Computed values

monoclinic Cr5Te8 (space group C2/m, No. 12) (-1% biaxial strain in the (001) plane) was studied in DFT-LDA, where its a equals 11.09 Å, its b equals 7.642 Å, its c-axis length equals 8.724 Å, its ρ equals 7.458 g/cm³, its mean distance to the closest neighbouring atom equals 2.627 Å and its shortest Cr–neighbor distance in the first coordination shell equals 2.610 Å.

monoclinic Na2GeO2 (space group C2/c, No. 15) was studied in GGA-PBEsol, where its avg. NN distance at the Na site (2 neighbors) equals 2.238 Å.

TaSnSe4 (space group P-3m1) (-1.5% biaxial strain in the (0001) plane) was studied in PBE+D3(BJ), where its V/N equals 22.8 Å3/atom.

orthorhombic Ag7Cu5Sn3Sb (space group Pmm2, No. 25) was studied in GGA-PBE, where its D(E) averaged from about 0.4 eV below to about 0.4 eV above E_F equals 0.268 states/eV per atom.

Within PBE+D3(BJ), zinc-blende InSb (space group F-43m) is found to have a K_0 of 42 GPa. Experimentally, InSb (F-43m) has a bulk modulus of 46.6 GPa (293 K).

Within RPBE, LaZn2 (space group P6/mmm) (at 3 GPa) is found to have a V/N of 22.4 Å3/atom. Measurements on LaZn2 (Imma) at ambient pressure find a volume of 23.00 Å³/atom (diffraction).

Within rigid-ion Morse (force field), orthorhombic Ba2SrTi3O9 (space group Pmm2, No. 25) (+3% shear strain between [100] and [001]) (remark: doubtful) is found to have an energy difference ΔE with respect to the unstrained lattice of 4.593 meV/atom and a shear stress σ_s of 3.903 GPa.

Within GGA-PBE, orthorhombic MnGeO4 (space group Cmmm, No. 65) is found to have an average electron effective mass of 0.44 m₀.

Within GGA-PBEsol, monoclinic ordered Ge0.75Si0.25O2 (space group P2, No. 3) (-1.5% biaxial strain in the (100) plane) is found to have a calculated lowest direct band-gap energy E_dir of 2.928 eV.

ZrRuSi (space group P-62m) (at 12 GPa) was studied in MACE-MPA-0 (machine-learned potential), where its V/N equals 15.4 Å3/atom. Measurements on ZrRuSi (P-62m) at ambient pressure find a volume of 15.78 Å³/atom (diffraction).

Within r²SCAN, cubic Lu3ZrSe4 (space group Pm-3m, No. 221) (remark: doubtful) is found to have a D(E) averaged from about 0.2 eV below to about 0.2 eV above E_F of 0.632 states/eV per atom.

Within HSE06@PBE, trigonal BeCd2S2Se (space group P3m1, No. 156) is found to have a calculated lowest direct band-gap energy E_dir of 1.784 eV.

monoclinic CdHgCl2Br2 (space group P21/m, No. 11) (P21/m order with 67% unlike pairs) was studied in PET-OMAD-S+D3(BJ) (machine-learned potential), where its V/N equals 25.6 Å3/atom.

Within r²SCAN, Al5BP6 (space group P3m1) is found to have a ρ of 2.403 g/cm³, a mean distance to the closest neighbouring atom of 2.268 Å, an a of 3.758 Å, a c-axis length of 18.73 Å and an avg. 1NN shell distance (P site) of 2.313 Å.

Within GGA-PBE, monoclinic ordered In0.5Al0.5N (space group Cm, No. 8) (Cm order with 54% unlike pairs) (remark: doubtful: it includes the strain energy of another functional's geometry) is found to have a relative energy vs. P3m1 ordering of -33.91 meV/atom.

Within rigid-ion Morse (force field), CaZnO2 (space group R-3m) is found to have a lowest Γ-point phonon frequency excluding acoustic modes (imaginary reported as negative) of 123.0 cm-1.

orthorhombic LaSO (space group Cmce, No. 64) (+1.5% uniaxial strain along [100]) was studied in r²SCAN (remark: doubtful), where its hole conductivity effective mass (directional harmonic mean) equals 0.866 m₀.

half-Heusler MgCuBi (space group F-43m) (+1.5% biaxial strain in the (110) plane) was studied in PET-OMAD-S (machine-learned potential), where its V/N equals 21.6 Å3/atom.

Within SCAN, D019 Mg3Sn is found to have a D(E) averaged from about 0.2 eV below to about 0.2 eV above E_F of 0.430 states/eV per atom.

Within PET-MAD-S 1.6 (machine-learned potential), trigonal AlGa2SbAs2 (space group P3m1, No. 156) is found to have a VRH shear modulus G of 36.01 GPa, a Young's modulus (Voigt–Reuss–Hill average) of 89.99 GPa, a second-order elastic constant C11 of 112.9 GPa, a second-order elastic constant C12 of 36.33 GPa, a second-order elastic constant C13 of 28.54 GPa and a second-order elastic constant C33 of 126.3 GPa.

Within GGA-PBE, monoclinic Cu2H2OS (space group Pm, No. 6) (+0.8% biaxial strain in the (001) plane) is found to have a V/N of 11.9 Å3/atom.

YAlN2 (space group R-3m) was studied in RPBE, where its calculated lowest direct band-gap energy E_dir equals 2.240 eV.

trigonal ordered Si0.0625Ge0.9375 (space group P3m1, No. 156) (-1% biaxial strain in the (0001) plane) was studied in GGA-PBEsol (remark: doubtful: the gap is so narrow that the bands may be crossed or inverted), where its calculated lowest direct band-gap energy E_dir equals 0.080 eV.

Mg2SnSiO6 (space group R3) (+3.6% uniaxial strain along [0001], other dimensions held) was studied in GGA-PBE (remark: without LO-TO splitting), where its highest Γ-point phonon frequency equals 651 cm-1.